Simulation summary

AM05 run on B19 PdTi in Pmma finished: calculated Eg = 0.00 eV
PBEsol run on SrCuO2 in Cmcm finished: atomic volume = 14.0 Å3/atom
rSCAN run on orthorhombic PbSeS in P21212, 2/2 SL finished: onset energy of strong light absorption (abs. coeff. 10/μm) = 1.415 eV, optical reflectivity at a wavelength of 589 nm = 29.86 %, n(589 nm) = 3.224, absorption index k at 589 nm = 0.738, n(193 nm) = 1.468, absorption index k at 193 nm = 1.799
PET-MAD-S 1.6+D3(BJ) (machine-learned potential) run on tetragonal CuKC2 in P4/mmm finished: Voigt–Reuss–Hill shear modulus = 17.45 GPa, modulus of elasticity (Hill average) = 44.99 GPa, single-crystal elastic constant C11 = 29.57 GPa, single-crystal elastic constant C12 = 17.30 GPa, single-crystal elastic constant C13 = -1.34 GPa, single-crystal elastic constant C33 = 355.8 GPa
SevenNet-0 (machine-learned potential) run on tetragonal RuNiBaGe2 in I-4m2 (remark: doubtful: it relaxed to a cell whose proportions differ from the given one's by over 8%) finished: formation energy per atom = -0.54 eV/atom
SevenNet-l3i5 (machine-learned potential) run on cubic ZnFe4Ti in F-43m finished: atomic volume = 12.5 Å3/atom
r2SCAN run on tetragonal Ga4WCrTi4 in P4/m finished: net spin moment = 0.28 Bohr magnetons per atom
r2SCAN run on B19 IrW finished: atomic volume = 15.0 Å3/atom; vs measured: volume 14.78 Å³/atom (diffraction)
HSE06 run on MgZnSe2 in Cmmm, 1 + 1 superlattice finished: ρ = 3.968 g/cm^3, average nearest-neighbour interatomic distance = 2.492 Å, length of lattice vector a = 9.890 Å, b = 10.12 Å, unit cell dimension c = 4.143 Å, average distance from Mg to its 4 nearest neighbors = 2.567 Å
MACE-MPA-0 (machine-learned potential) run on Co4Ag in R-3m finished: atomic volume = 12.5 Å3/atom
PET-OMAD-S (machine-learned potential) run on Cu2CdGeS4 in I-42m finished: formation energy per atom = -0.45 eV/atom
HISS run on tetragonal MnMgSe2 in P4/mmm, 3/3 SL (remark: not the ground state) finished: net spin moment = 1.25 Bohr magnetons per atom